Q: What does HSE06 hybrid DFT give for In at the Al position (site 2 of 2) in defect chalcopyrite Al2HgTe4 (1 out of 10)?
A: The calculated largest energy gap near the Fermi level is 1.954 eV and the calculated E_LUMO − E_HOMO is 1.954 eV.

Experiment gives Tl6SI4 (P4/mnc) a band gap of 2.04 eV.
Q: What does CAM-B3LYP give for Tl6SI4 [P4/mnc]?
A: The calculated largest energy gap near the Fermi level is 4.741 eV and the calculated E_LUMO − E_HOMO is 4.741 eV.

Q: What does HSE06 hybrid DFT give for the neutral H interstitial in Na2CsP [Pmmn] (32 atoms/cell)?
A: The calculated largest energy gap near the Fermi level is 0.841 eV and the calculated E_LUMO − E_HOMO is 0.000 eV.

Q: What does HSE12 give for NbAg2LiSe4 [P-42m]?
A: The calculated largest energy gap near the Fermi level is 2.332 eV and the calculated E_LUMO − E_HOMO is 2.332 eV.

Q: What does HSE06 hybrid DFT give for a neutral Cu vacancy (site 1 of 2) in HgCu2Br3I [P1] (35 atoms/cell)?
A: The calculated largest energy gap near the Fermi level is 1.754 eV and the calculated E_LUMO − E_HOMO is 0.000 eV.

Q: What does DFT (PBEsol) give for Er at the Bi position in dreyerite (VBiO4) (1 out of 6)?
A: The calculated largest energy gap near the Fermi level is 1.725 eV and the calculated E_LUMO − E_HOMO is 0.000 eV.

Q: What does HSE06 hybrid DFT give for Cl at the S position in La2BaS4 [I-42d] (1 out of 16)?
A: The calculated largest energy gap near the Fermi level is 2.988 eV and the calculated E_LUMO − E_HOMO is 0.000 eV.

When undoped HgRbSbSe3 (P21/c) is measured, the band gap is 1.7 eV (powder, diffuse reflectance).
Task: estimate the r2SCAN meta-GGA result for Al at the Hg position in HgRbSbSe3 [P21/c] (1 out of 4) (remark: doubtful: the k-mesh, or the interpolation on it, may be too coarse).
Answer: calculated largest energy gap near the Fermi level 0.767 eV

Q: What does r2SCAN meta-GGA give for Cd5Mg2STe6 [Cm]?
A: The calculated largest energy gap near the Fermi level is 1.447 eV and the calculated E_LUMO − E_HOMO is 1.447 eV.

Q: What does DFT-LDA give for Zn substituting for In (site 2 of 2) in Sc4In3N7 [Immm] (1 in 6)?
A: The calculated largest energy gap near the Fermi level is 1.374 eV and the calculated E_LUMO − E_HOMO is 0.000 eV.

Experiment gives undoped CdS (P63mc) a band gap of 2.45 eV (298 K).
Task: estimate the DD-r2SCANH result for the neutral O interstitial in CdS [R3m] (40 atoms/cell).
Answer: calculated largest energy gap near the Fermi level 2.142 eV and calculated E_LUMO − E_HOMO 2.142 eV

Task: estimate the r2SCAN meta-GGA result for Te at the Br position in a sheet of Sc2O2ClBr (1 out of 4).
Answer: calculated largest energy gap near the Fermi level 1.587 eV and calculated E_LUMO − E_HOMO 0.508 eV

Task: estimate the SOGGA result for Si at the P position (site 2 of 2) in B2PSb [R3m] (1 out of 18).
Answer: calculated largest energy gap near the Fermi level 0.265 eV and calculated E_LUMO − E_HOMO 0.000 eV

Measurements on undoped SrTiO3 (I4/mcm) find a band gap of 3.2 eV (single crystal, 4.2 K, spectroscopic ellipsometry).
Task: estimate the DFT-LDA result for Se substituting for Ti in tetragonal SrTiO3 [I4/mcm] (1 in 8).
Answer: calculated largest energy gap near the Fermi level 0.977 eV and calculated E_LUMO − E_HOMO 0.977 eV

Task: estimate the HSE06 hybrid DFT result for a neutral Cd vacancy (site 3 of 5) in Cd5PbS6 [Pm] (24 atoms/cell).
Answer: calculated largest energy gap near the Fermi level 1.315 eV and calculated E_LUMO − E_HOMO 0.000 eV

Task: estimate the HSE06 hybrid DFT result for a neutral Ag vacancy in Cs3RbAg2Bi2 [Pm] (32-atom cell).
Answer: calculated largest energy gap near the Fermi level 0.752 eV and calculated E_LUMO − E_HOMO 0.000 eV

Task: estimate the DFT (PBEsol) result for AlGa5P5As [P3m1].
Answer: calculated largest energy gap near the Fermi level 1.038 eV and calculated E_LUMO − E_HOMO 1.038 eV

Task: estimate the HSE06 hybrid DFT result for a neutral As self-interstitial in AsP3 [R3] (36 atoms/cell).
Answer: calculated largest energy gap near the Fermi level 0.453 eV and calculated E_LUMO − E_HOMO 0.000 eV

Task: estimate the DFT-LDA result for a neutral O vacancy (site 2 of 3) in AgGeAsO5 [C2/c] (32 atoms/cell).
Answer: calculated largest energy gap near the Fermi level 0.840 eV and calculated E_LUMO − E_HOMO 0.840 eV

Q: What does HSE06 hybrid DFT give for a neutral Na-on-Hf antisite defect (site 2 of 2) in Hf2BiNaO6 [R3] (40 atoms/cell)?
A: The calculated largest energy gap near the Fermi level is 2.329 eV, the calculated E_LUMO − E_HOMO is 1.239 eV, the total magnetization of the cell is 1 Bohr magnetons and the largest single-site spin moment (m_max) is 0.221 Bohr magnetons.

Task: estimate the HSE06 hybrid DFT result for a neutral Ga vacancy (site 3 of 5) in InGa5AlSb7 [Cm] (28-atom cell).
Answer: calculated largest energy gap near the Fermi level 0.220 eV and calculated E_LUMO − E_HOMO 0.000 eV

Task: estimate the GW (G₀W₀@r2SCAN) result for Ca at the Ba position in Hf2SrBa2O7 [I4/mmm] (1 out of 4).
Answer: calculated largest energy gap near the Fermi level 5.500 eV and calculated E_LUMO − E_HOMO 5.500 eV

In experiments on HfSrO3 (Pnma), the band gap is 6.1 eV (film, spectroscopic ellipsometry).
Q: What does HSEsol give for Se at the O position (site 1 of 2) in HfSrO3 [Pnma] (1 out of 24)?
A: The calculated largest energy gap near the Fermi level is 4.747 eV and the calculated E_LUMO − E_HOMO is 4.747 eV.

Task: estimate the r2SCAN meta-GGA result for HgZn7SeTe7 [Pm].
Answer: calculated largest energy gap near the Fermi level 1.001 eV and calculated E_LUMO − E_HOMO 1.001 eV

As measured, ZnS (β, F-43m) has a band gap of 3.54 eV (300 K).
Task: estimate the PBE0 result for ZnS [P3m1].
Answer: calculated largest energy gap near the Fermi level 4.018 eV and calculated E_LUMO − E_HOMO 4.018 eV

Task: estimate the DFT (PBEsol) result for the neutral O interstitial in InSc2YN4 [Cmmm] (32 atoms/cell).
Answer: calculated largest energy gap near the Fermi level 0.899 eV and calculated E_LUMO − E_HOMO 0.899 eV

Q: What does HSE06 hybrid DFT give for SrNi2V2O8 [R-3]?
A: The calculated largest energy gap near the Fermi level is 4.291 eV, the calculated E_LUMO − E_HOMO is 4.291 eV and the largest single-site spin moment (m_max) is 1.730 Bohr magnetons.

Q: What does r2SCAN meta-GGA give for In17AlAs18 [R3m]?
A: The calculated largest energy gap near the Fermi level is 0.260 eV and the calculated E_LUMO − E_HOMO is 0.260 eV.

Task: estimate the HSE06 hybrid DFT result for Hf substituting for Sb in Rb3SbF6 [R3] (1 in 4).
Answer: calculated largest energy gap near the Fermi level 5.250 eV, calculated E_LUMO − E_HOMO 0.000 eV and largest single-site spin moment (m_max) 0.103 Bohr magnetons

Task: estimate the DFT-LDA result for B4P2AsSb [P-4m2].
Answer: calculated largest energy gap near the Fermi level 0.651 eV and calculated E_LUMO − E_HOMO 0.651 eV

Q: What does r2SCAN meta-GGA give for a neutral O vacancy (site 3 of 4) in SnMg4SiO8 [P3m1] (42 atoms/cell)?
A: The calculated largest energy gap near the Fermi level is 2.398 eV and the calculated E_LUMO − E_HOMO is 2.398 eV.

Measurements on undoped MoO3 (Pnma) find an optical gap of 3.05 eV.
Q: What does r2SCAN50 give for Si at the O position (site 3 of 3) in MoO3-II [P21/m] (1 out of 24) (remark: doubtful)?
A: The calculated largest energy gap near the Fermi level is 0.742 eV, the total magnetization of the cell is 0.500 Bohr magnetons and the largest single-site spin moment (m_max) is 0.499 Bohr magnetons.